DFT results

According to WC, RbMoTeO6 (P312) (+1% uniaxial strain along [0001]) has a calculated band gap E$_g$ of 0.00 eV. At the HSE level, ordered BeS$_{0.5}$Te$_{0.5}$ (I$\bar{4}$2d, tetragonal) (+3.6% biaxial strain in the (001) plane) shows a calculated band gap E$_g$ of 2.65 eV. At the TASK level, germanium(II) selenide (Cmcm, orthorhombic) shows a calculated band gap E$_g$ of 0.00 eV. When GeSe (Pnma) is measured, the band gap is 1.2 eV (optical). According to GGA-PBEsol, GeSi3 (R-3) (+0.5% uniaxial strain along [0001]) has a calculated band gap E$_g$ of 0.00 eV. At the HSE level, NaAlSe2 (I4/mcm) shows a calculated band gap E$_g$ of 3.24 eV. At the LDA level, Ti$_2$Rh (I4/mmm, tetragonal) (+1% biaxial strain in the (100) plane, other dimensions held) shows a calculated band gap E$_g$ of 0.00 eV. In experiments on unstrained Ti2Rh (phase not stated), the band gap is 0 eV (a metal, no gap). According to HSE, Ta$_7$Pt (I4/mmm, tetragonal) (-1% uniaxial strain along [100]) has a calculated band gap E$_g$ of 0.00 eV. At the GGA-PBEsol level, MgSc$_2$Ag (Fm$\bar{3}$m, cubic) shows a calculated band gap E$_g$ of 0.00 eV. According to r²SCAN, Ti2TaCN2 (Imm2) has a calculated band gap E$_g$ of 0.00 eV. At the rSCAN level, In$_2$AlGaSe$_4$ (Cm, monoclinic) shows a calculated band gap E$_g$ of 1.03 eV. At the GGA-PBEsol level, FrCsBr$_2$Cl$_2$ (P$\bar{1}$, triclinic) shows a calculated band gap E$_g$ of 2.55 eV. At the TASK level, Ba$_2$Mg$_2$TeSe$_3$ (Pm, monoclinic) shows a calculated band gap E$_g$ of 3.01 eV. According to HSE, Cu3Au-type Pt$_3$Sn (+1% biaxial strain in the (111) plane, other dimensions held) has a calculated band gap E$_g$ of 0.00 eV. According to HSE, InBiTa$_2$O$_8$ (P$\bar{1}$, triclinic) has a calculated band gap E$_g$ of 4.48 eV. According to LDA, In$_5$AlP$_4$Sb$_2$ (P3m1, trigonal) (+1.5% uniaxial strain along [1-100], other dimensions held) has a calculated band gap E$_g$ of 0.00 eV. At the HSE level, KCu$_3$SSe (P3m1, trigonal) shows a calculated band gap E$_g$ of 2.48 eV. According to HSE12s+SOC, WSO$_2$ (Cmmm, orthorhombic) has a calculated band gap E$_g$ of 0.00 eV. According to HSEsol, Ga$_4$AlAsP$_4$ (R3m, rhombohedral) has a calculated band gap E$_g$ of 1.91 eV. According to HSE, CdSb$_2$ (I4$_1$22, tetragonal) (+0.75% biaxial strain in the (110) plane) has a calculated band gap E$_g$ of 0.33 eV. At the r²SCAN level, Cs2TiSe3 (Cmcm) (-1% biaxial strain in the (010) plane) shows a calculated band gap E$_g$ of 1.15 eV. According to HSE, YSc$_5$WO$_{12}$ (P1, triclinic) has a calculated band gap E$_g$ of 4.71 eV. At the HSEsol level, Ca2CuIn (P4/mmm) shows a calculated band gap E$_g$ of 0.00 eV. According to HISS, AuAgInSn$_3$ (Pmm2, orthorhombic) has a calculated band gap E$_g$ of 0.00 eV. At the r²SCAN level, Y2Se3 (C2/m) shows a calculated band gap E$_g$ of 1.65 eV.